First-principles data

compound & space group & method & result & expt. \\
\hline
Hf$_2$PdH$_2$ & I4/mmm & r²SCAN & maximum phonon frequency ω$_{max}$ at the Gamma point (no NAC) 1195 cm⁻¹; lowest optical phonon frequency 99 cm⁻¹; ν(H) for oscillation in unison with its own images 1148 cm⁻¹ & - \\
YGe$_2$ & Cmmm & r²SCAN & cell volume per atom 21.4 A^3/atom & - \\
MgRu$_2$Si & Fm-3m & PBEsol with the coupling to phonons & γ 10.84 mJ/(mol K²) & - \\
KLuSe$_2$ & R-3m & r²SCAN & total magnetic moment per atom 0.00 Bohr magnetons per atom & - \\
Hg$_2$AlPSe$_2$ & Imm2 & r²SCAN & conduction-band effective mass 0.09 m₀ & - \\
Ba$_3$TiGe$_2$O$_9$ & C2/c & r²SCAN+rVV10 & cell volume per atom 18.3 A^3/atom & - \\
PbBi$_2$Po$_2$Te$_2$ & R-3m & r²SCAN, of the electrons alone, at long wavelengths & birefringence 0.754; refractive index 5.749 & - \\
Na3Sb(AsF6)2F6 & P-3 & r²SCAN & crystallographic density D$_x$ 3.35 g/cm3; decomposition energy (negative if stable) 0 meV/atom; cohesive energy E$_c$ 3.77 eV/atom & - \\
zinc-blende AlP & F-43m & r²SCAN & optical dielectric constant 7.33; wavenumber of the lowest optical phonon at the Γ point 439 cm⁻¹; highest zone-centre phonon wavenumber with the longitudinal-optical (LO) correction 500 cm⁻¹; 1/ε$_∞$ − 1/ε_0 0.0312 & electronic permittivity 7.54 \\
β-NaFeO2-type MgSnN$_2$ & - & r²SCAN & cell volume per atom 13.9 A^3/atom & - \\
NdYSbTe3 & Pm & r²SCAN+rVV10 & ħω_p,max − ħω_p,min 4.82 eV & - \\
MoO$_2$S & Amm2 & r²SCAN+D4 & cell volume per atom 17.3 A^3/atom & - \\